First-principles data

Q: What does PET-OMat-S (machine-learned potential) give for α-Ti [P63/mmc]?
A: The volume is 17 Å³ per atom.
Measurements on it find a volume of 17.66 Å³/atom (diffraction).

Task: estimate the r²SCANh result for C12H8AuN5O3 [C2] (+0.75% biaxial strain in the (001) plane).
Answer: calculated band gap 2.2 eV

Task: estimate the HSE06 result for Ga1 Sn3 [Pm-3m, #221] (constrained to the Cu3Ga lattice).
Answer: density of states within about 0.2 eV of the Fermi level 0.316 states/eV per atom, elastic constant C11 680.6 GPa, elastic constant C12 740.4 GPa and elastic constant C44 192.6 GPa

Task: estimate the MACE-MPA-0 (machine-learned potential) result for Co1 Cr1 [P4/mmm, #123].
Answer: volume 11 Å³ per atom

Q: What does PBEsol give for MgIn2Se4 [I-4]?
A: The volume is 28 Å³ per atom.

Task: estimate the r²SCAN+rVV10 result for Fe2 Ga2 S5 [P-3m1, #164] (remark: not the ground state).
Answer: largest spin moment on one atom 3.562 μB

Q: What does HSE06 give for magnesium hexafluorostannate [P312, #149]?
A: The volume is 13 Å³ per atom.

Q: What does PET-OMat-S (machine-learned potential) give for B1 Ga5 P4 Sb2 [Pmm2, #25]?
A: The energy of formation is -0.1 eV per atom.